Calculated properties

We ran PET-OMat-S (machine-learned potential) on PdIrSi [P6̄2m, #189] and found that its lowest q = 0 optical phonon frequency ν_opt (minus sign if imaginary) is 52.03 cm⁻¹.

When BaLa₃P₃S [P6̄m2, #187] is calculated with PBE, the D_calc is 4.198 g/cm3, the average nearest-neighbor distance is 2.951 angstrom, the a is 5.111 angstrom, the c-axis lattice parameter is 11.87 angstrom and the d_avg (P site to first-shell neighbours) is 2.963 angstrom.

We ran PBE on a two-dimensional (2D) nanosheet of zirconium pentatelluride (under an in-plane biaxial strain of +2.25%) and found that its average nearest-neighbor distance is 2.909 angstrom, its geometric thickness (center to center of the outermost atoms) is 5.343 angstrom, its shortest bond length from Zr to its first coordination sphere is 2.987 angstrom and its maximum first-shell Zr–neighbour separation r_max is 3.025 angstrom.

When Ta₄Co₇Cu [C2/m, #12] is calculated with PBEsol, the shortest bond length from Cu to its first coordination sphere is 2.352 angstrom and the maximum first-shell Cu–neighbour separation r_max is 2.364 angstrom.

We ran PBEsol on a two-dimensional (2D) nanosheet of GeBi₂Te₄ and found that its computed minimum direct energy gap is 0.561 eV.

When wurtzite HgSe [P63mc] is calculated with Stillinger-Weber (force field), the mean atomic volume is 28.1 Å³/atom. In the lab, HgSe (F-43m) shows a volume of 28.07 Å³/atom (diffraction).

When Si₆CSn₅ [Cm, #8] (-2.4% strain applied along the [100] axis) is calculated with PBE, the a is 16.61 angstrom, the cell length b is 3.198 angstrom, the c-axis lattice parameter is 9.982 angstrom, the D_calc is 4.855 g/cm3, the average nearest-neighbor distance is 2.356 angstrom and the shortest bond length from Sn to its first coordination sphere is 2.329 angstrom.

We ran PBE on SbAl₃N₄ [P4̄3m, #215] and found that its density of states within about 0.2 eV of the Fermi energy is 0.338 states/eV per atom.

We ran PET-MAD-S 1.6 (machine-learned potential) on ordered In₀.₅Ga₀.₅As [P4̄m2, #115] (at the lattice parameters of InGaSb₂) and found that its lowest q = 0 optical phonon frequency ν_opt (minus sign if imaginary) is 74.51 cm⁻¹.

We ran PBE+D3 on Zn₄GeSiO₈ [I4̄, #82] and found that its computed energy gap is 2.21 eV.

When ordered AlP₀.₅As₀.₅ [R3m, #160] is calculated with PBE+D4, the hole conductivity effective mass (directional harmonic mean) is 0.290 mₑ, the Hill shear modulus is 44.95 GPa, the E_VRH is 113.6 GPa, the C11 is 148.9 GPa and the C12 is 50.28 GPa.

We ran LDA on La₂MnFeO₆ [Fm3̄m, #225] and found that its computed energy gap is 0.00 eV.

When Y₆InAlN₈ [C2/m, #12] ([100] axis strained by +1.5%, remaining dimensions unchanged) is calculated with PBEsol, the lowest q = 0 optical phonon frequency ν_opt (minus sign if imaginary) is -61.94 cm⁻¹.

We ran PET-MAD-S 1.6 (machine-learned potential) on CsRbPb₂I₆ [P4/mmm, #123] (at a pressure of 3 GPa) and found that its mean atomic volume is 44.3 Å³/atom.

When InSc2N3 [P3m1] is calculated with PBEsol, the CBM effective mass is 0.27 mₑ.

We ran PBE on CoCuSn₂ [Pnnm, #58] and found that its formation energy per atom is -0.01 eV per atom.

When CdZnSc₄O₈ [F4̄3m, #216] (at the lattice parameters of CdZnIn₄O₈) is calculated with RPBE, the CBM effective mass is 0.35 mₑ.

When FeCo₂Pt [Fm3̄m, #225] is calculated with PBE, the formation energy per atom is 0.02 eV per atom.

We ran PBEsol on SiO2 [Ima2] (-1.2% biaxial strain in the (001) plane) and found that its mean atomic volume is 17.7 Å³/atom. Experiment gives unstrained SiO2 (P3221) a volume of 12.56 Å³/atom (diffraction).

We ran HSE06 on SnMgO₂ [P4mm, #99] (at a pressure of 4 GPa) and found that its computed minimum direct energy gap is 2.274 eV.

When Nb₃MoRu₄ [Pmmm, #47] is calculated with r2SCAN, the density of states within about 0.2 eV of the Fermi energy is 1.043 states/eV per atom.

When Ba₂SnTiO₆ [Fm3̄m, #225] is calculated with PBE (remark: without LO-TO splitting), the highest-frequency Γ mode without LO–TO splitting is 716 cm⁻¹.

When In2B2AlP5 [Cm] is calculated with HSE06@PBE (remark: doubtful: the step to a band edge, which was taken from another method's bands, may not hold here), the computed energy gap is 0.95 eV.

When Ag₂Cr₅Ge₄O₁₄ [P1, #1] is calculated with PBE+U, the maximum local spin moment is 3.710 μ_B.